First-principles data

cubic barium dichloride (Fm-3m, no. 225) was studied in PET-OMAD-S (machine-learned potential), where its cell volume per atom equals 31.7 Å³ per atom. Experiment gives BaCl2 (Fm-3m) a volume of 32.95 Å³/atom (diffraction). trirutile-type magnesium ditantalate was studied in PET-MAD-S 1.6 (machine-learned potential), where its cell volume per atom equals 11.4 Å³ per atom. Experiment gives it a volume of 11.38 Å³/atom (diffraction).